orthorhombic Si2CGe in Pmn21, (100) facet, 8.4 Å film
functional: MACE-MPA-0 (machine-learned potential)
surface energy: 1.0 J/m²

orthorhombic tantalum tungsten molybdenum phosphide (TaWMo2P4) in Pmm2
functional: PET-OMAD-S (machine-learned potential)
shear modulus (Hill average): 115.1 GPa
Young's modulus (Hill average): 293.8 GPa
Poisson's ratio (Hill average): 0.277

indium arsenide (InAs), slab cut parallel to the (110) plane, about 9 Å thick, with N for the outermost As
functional: PBEsol
ionization potential: 4.8 eV

monoclinic Sn2Si4C5Ge in Cm
functional: PBEsol
density of states within about 0.4 eV of the Fermi level: 0.076 states/eV per atom

tetragonal gallium aluminum nitride (Ga2AlN3) in I-4m2, S replacing N (S(N)) (next to 4 Ga), 1 in 15
functional: PBEsol
remark: doubtful: the moment doesn't fit the electron count, so bands are partly filled on this k-mesh
net spin moment of the cell: 0.713 μB
largest spin moment on one atom: 0.019 μB

elpasolite YNaCs2F6, S replacing F (S(F)), 16.7% S
functional: PBE
net spin moment of the cell: 1 μB
largest spin moment on one atom: 0.528 μB

BiSbBr6, two-dimensional (2D) nanosheet
functional: PBE
mean distance to the nearest neighbour: 2.857 Å
height between the outermost atoms: 3.334 Å
lattice constant a: 7.300 Å
mean distance from Br to its 2 nearest neighbours: 2.878 Å

trigonal intermetallic LiAg2 in P-3m1, (0001) facet, 13.6 Å film
functional: PBE+D3
work function: 4.0 eV

orthorhombic intermetallic TaMo2 in Fmmm, (100) facet, 7.9 Å film
functional: r²SCAN
calculated band gap: 0.0 eV

orthorhombic ordered Ga0.5Al0.5P in Pmc21, (010) facet, 6.7 Å film
functional: r²SCAN
remark: doubtful: it includes the strain energy of another functional's geometry
surface energy: 0.7 J/m²

rhombohedral GeSn2N4 in R3m
functional: PBE
energy of formation: 0.3 eV per atom

wurtzite GaP in P63mc, (11-20) surface, 5.7 Å film
functional: PBEsol+D3(BJ)
calculated smallest direct gap: 1.493 eV
experiment: GaP (wurtzite, P63mc): band gap 2.13 eV (nanostructure, 4 K)

Heusler InAg2Li in Fm-3m, (110) facet, 7.1 Å film
functional: PBE
remark: doubtful: the cell's symmetry or starting geometry may have kept it from a lower structure
density of states within about 0.2 eV of the Fermi level: 0.477 states/eV per atom

tetragonal lead tin sulfide (Pb4SnS5) in I4/mmm, Bi replacing Pb (Bi(Pb)) (site 2 of 2), 25% Bi
functional: LDA
calculated gap between filled and empty levels: 0.000 eV

monoclinic gallium aluminum indium oxide (Ga2AlInO6) in Cm
functional: WC
remark: doubtful: it includes the strain energy of another functional's geometry
energy of mixing from GaAlO3 and GaInO3 in the Cm structure: 0.045 meV/atom

tetragonal magnesium lead oxide (MgPbO2) in P4mm, two-dimensional (2D) nanosheet, 1 layer
functional: LDA
remark: doubtful
ionization potential: 5.1 eV

rhombohedral gallium vanadium carbide (GaVC2) in R3m
functional: LDA
mean electron mass: 0.56 electron masses

rhombohedral titanium tin sulfide (TiSn3S8) in R-3m, neutral missing S atom (v(S)) (next to 3 Sn), 24-atom cell, from the pure elements
functional: r²SCAN
defect formation energy: 1.4 eV

trigonal Ge5Si2C in P3m1
functional: PBE
density of states within about 0.2 eV of the Fermi level: 0.066 states/eV per atom

orthorhombic aluminum gallium arsenide (Al2GaAs3) in Imm2, (010) facet, 12.2 Å film
functional: PBE
electron affinity: 4.1 eV

rock salt GeTe
functional: r²SCAN
remark: doubtful: it includes the strain energy of another functional's geometry
energy of formation: 0.0 eV per atom
experiment: GeTe (R3m): formation enthalpy -33.4 kJ/mol, or -0.173 eV/atom (298 K)

cubic K3Sb, neutral missing K atom (v(K)) (next to 8 K), 32-atom cell, K-rich
functional: PBEsol
remark: doubtful
defect formation energy: 0.6 eV

tetragonal magnesium tin oxide (MgSn3O4) in I4mm
functional: r²SCAN+D3(BJ)
volume: 17 Å³ per atom

Ta2WCN2 in Amm2, (010) surface, 8.8 Å film
functional: PET-MAD-S 1.6 (machine-learned potential)
surface energy: 3.4 J/m²